1. OsGa (No. 221), fixed FeGa cell: r²SCAN density of states N(E) averaged over approximately E_F ± 0.2 eV 0.609 states/eV per atom, average Fermi velocity 7.182 10⁵ m/s
2. Mg2Cd3S2Se3 (No. 160): GGA-PBEsol softest optical mode frequency at q = 0 (negative if unstable) 25.54 cm⁻¹
3. Heusler NbNi2Ga (No. 225): WC volume 13.0 Å³ per atom
4. Ti4PAsBiSb (P2/m), +1.5% biaxial strain in the (001) plane: GGA-PBEsol softest optical mode frequency at q = 0 (negative if unstable) 58.21 cm⁻¹
5. LaGaCO (No. 166): r²SCAN (remark: without LO-TO splitting) highest phonon wavenumber at q = 0 (without LO–TO splitting) 653 cm⁻¹
6. TiGe2O6 (No. 162), fixed TiSn2O6 cell: HSE calculated smallest valence-to-conduction band gap at the same k-point 3.138 eV
7. Na2MgTiSe4 (No. 82), under 1 GPa pressure: HSE06+BSE binding energy of the lowest Q = 0 exciton 1.114 eV, energy of the first bright exciton 2.253 eV
8. Ba2MgSb2 (P-3m1): r2SCAN-L density of states N(E) averaged over approximately E_F ± 0.2 eV 0.070 states/eV per atom
9. A15 Nb3Sn (Pm-3n), +1% uniaxial strain along [111]: GGA-PBEsol volume 18.2 Å³ per atom; vs measured: unstrained Nb3Sn (Pm-3n): volume = 18.49 Å³/atom (diffraction)
10. BaAgGe3 (I4mm): r²SCAN phonon-induced electrical resistivity parallel to the basal plane at 300 K 14.30 μΩ-cm, c-axis ρ_e-ph at 300 K 107.8 μΩ-cm, λ_ep 0.386, electronic mean free path ℓ at 300 K 10.63 nm
11. MgRuAs (No. 189): MACE-MPA-0 (machine-learned potential) formation enthalpy -0.39 eV/atom
12. FeCu4S4 (No. 121): HISS volume 17.1 Å³ per atom